First-principles data

According to HSE06+BSE, Mg6TiO8 (space group Fm-3m, cubic) ([001] axis strained uniaxially by +1.5%) has a binding energy of the first direct exciton of 1.877 eV, a spectral position of the lowest-energy bright exciton of 3.832 eV and a RI at 589 nm (incl. excitons) of 1.901. At the G0W0+BSE level, MgSc2O4 (space group Fd-3m, cubic) shows a binding energy of the first direct exciton of 0.655 eV and a RI at 589 nm (incl. excitons) of 1.957. According to HSE06+BSE, LuCuO2 (space group P63/mmc) (-1.5% biaxial strain in the (10-10) plane) (remark: doubtful) has a binding energy of the first direct exciton of 0.840 eV and a RI at 589 nm (incl. excitons) of 2.414. According to HSE06+BSE, anatase TiO2 (space group I41/amd) has a binding energy of the first direct exciton of 0.358 eV, a spectral position of the lowest-energy bright exciton of 3.599 eV and a RI at 589 nm (incl. excitons) of 2.584. In the lab, TiO2 (I41/amd) shows a refractive index of 2.5 (anatase, visible light, approximate average value). In the lab, TiO2 (I41/amd) shows an exciton binding of 0.18 eV (for the direct exciton, relative to the direct gap, at 20 K, by photoemission and ellipsometry, on an n-doped single crystal).